{"compound": "tin selenohypodiphosphate (Sn₂P₂Se₆)", "space_group": "P2₁/c, #14", "method": "SCAN", "mean atomic volume [Å3/atom]": 27, "experiment": "volume = 25.25 Å³/atom (diffraction)"}